crystal & space group & case & method & remark & highest phonon wavenumber at q = 0 (without LO–TO splitting) [cm-1] & lab value \\
\hline
rutile iron(II) fluoride & P4₂/mnm & - & PBEsol & without LO-TO splitting & 482 & highest zone-centre phonon 496 cm⁻¹ (polarized Raman scattering at room temperature) \\
MgSc₂C₂ & P6̄m2 & - & LDA & doubtful; without LO-TO splitting & 617 & - \\
Mn2STe & Cm & - & PET-OMat-S (machine-learned potential) & without LO-TO splitting & 265 & - \\
h-magnesium oxide & - & at p = 8 GPa & PBEsol & without LO-TO splitting & 573 & MgO (rocksalt, Fm-3m) at ambient pressure: highest zone-centre phonon 396 cm⁻¹ (single crystal, 300 K, infrared spectroscopic ellipsometry) \\
In3AlPSb3 & Pmm2 & - & PET-OMAD-S (machine-learned potential) & without LO-TO splitting & 315 & - \\
rocksalt barium selenide & - & - & r2SCAN & without LO-TO splitting & 108 & highest zone-centre phonon 100 cm⁻¹ (infrared reflection TO mode) \\
Ru₂PtCuAl & I4mm & - & SevenNet-l3i5 (machine-learned potential) & without LO-TO splitting & 363 & - \\
TiAlO₃ & R3c & - & MACE-MPA-0 (machine-learned potential) & without LO-TO splitting & 678 & - \\
S₃Cl₂ (trisulfur dichloride) & P2₁/c & - & SevenNet-l3i5+D3(BJ) (machine-learned potential) & without LO-TO splitting & 620 & - \\
PbSbS₂Br & C2/m & - & SevenNet-l3i5 (machine-learned potential) & without LO-TO splitting & 292 & - \\
Na₃TaSe₄ & I4̄3m & - & PBE & without LO-TO splitting & 257 & - \\
Ge2SSe & - & sheet, +1% uniaxial strain along a shortest lattice vector & PBEsol & without LO-TO splitting & 314 & - \\
Ag₂HgSiO₄ & Pc & - & SevenNet-l3i5 (machine-learned potential) & without LO-TO splitting & 824 & - \\
MoWO6 & P4/mmm & - & PBEsol & without LO-TO splitting & 993 & - \\
phenacite-type germanium nitride & - & - & PBE & without LO-TO splitting & 867 & Ge3N4 (Fd-3m): highest zone-centre phonon 856 cm⁻¹ (powder, Raman spectroscopy) \\
BaAlSi & P-6m2 & - & PBEsol & without LO-TO splitting & 417 & - \\